{"formula": "Y2AsPO8", "sg": "I-4m2", "xc": "GGA-PBE", "calculated density [g cm⁻³]": 4.409, "mean nearest-neighbour distance [Å]": 1.751, "unit-cell parameter a [Å]": 7.069, "unit-cell edge length c [Å]": 6.205, "average distance from As to its 4 nearest neighbors [Å]": 1.712, "average distance from P to its 4 nearest neighbors [Å]": 1.561}
{"formula": "Na₂RbBO₃", "sg": "#59", "xc": "GGA-PBE", "calculated density [g cm⁻³]": 3.154, "mean nearest-neighbour distance [Å]": 1.886, "unit-cell parameter a [Å]": 5.741, "unit-cell parameter b [Å]": 6.197, "unit-cell edge length c [Å]": 5.632, "average distance from Rb to its 24 nearest neighbors [Å]": 3.329, "measured": "a = 5.68, b = 6.133, c = 5.549 Å (diffraction, on the paper's own axes)"}
{"formula": "TiHfGe₂O₈", "sg": "#119", "xc": "GGA-PBE", "calculated density [g cm⁻³]": 6.092, "mean nearest-neighbour distance [Å]": 1.813, "unit-cell parameter a [Å]": 6.585, "unit-cell edge length c [Å]": 6.282, "average distance from Ge to its 4 nearest neighbors [Å]": 1.762}
{"formula": "ZrHfCo₄SiGe₃", "sg": "#38", "xc": "GGA-PBEsol", "calculated density [g cm⁻³]": 8.967, "mean nearest-neighbour distance [Å]": 2.372, "unit-cell parameter a [Å]": 5.317, "unit-cell parameter b [Å]": 5.312, "unit-cell edge length c [Å]": 9.853, "average distance from Si to its 5 nearest neighbors [Å]": 2.245}
{"formula": "ZrHfI₈", "sg": "#3", "xc": "PBE+D3(BJ)", "calculated density [g cm⁻³]": 5.372, "mean nearest-neighbour distance [Å]": 2.770, "unit-cell parameter a [Å]": 7.004, "unit-cell parameter b [Å]": 8.347, "unit-cell edge length c [Å]": 7.161, "β (conventional cell) [degrees]": 108.4}
{"formula": "LuTaO4", "sg": "I41/amd", "xc": "r²SCAN", "calculated density [g cm⁻³]": 8.200, "mean nearest-neighbour distance [Å]": 1.912, "unit-cell parameter a [Å]": 7.164, "unit-cell edge length c [Å]": 6.627, "average distance from Ta to its 4 nearest neighbors [Å]": 1.849, "measured": "LuTaO4 (phase not stated): density 9.75 g/cm³"}
{"formula": "TaGaCaSrO₆", "sg": "#82", "xc": "GGA-PBEsol", "calculated density [g cm⁻³]": 6.639, "mean nearest-neighbour distance [Å]": 2.083, "unit-cell parameter a [Å]": 5.478, "unit-cell edge length c [Å]": 7.908, "average distance from Sr to its 12 nearest neighbors [Å]": 2.772, "average distance from Ca to its 12 nearest neighbors [Å]": 2.765}
{"formula": "ZrTaTe₄", "sg": "#10", "xc": "PBE+D3(BJ)", "calculated density [g cm⁻³]": 8.120, "mean nearest-neighbour distance [Å]": 2.817, "unit-cell parameter a [Å]": 6.509, "unit-cell parameter b [Å]": 3.748, "unit-cell edge length c [Å]": 6.561, "β (conventional cell) [degrees]": 90.05}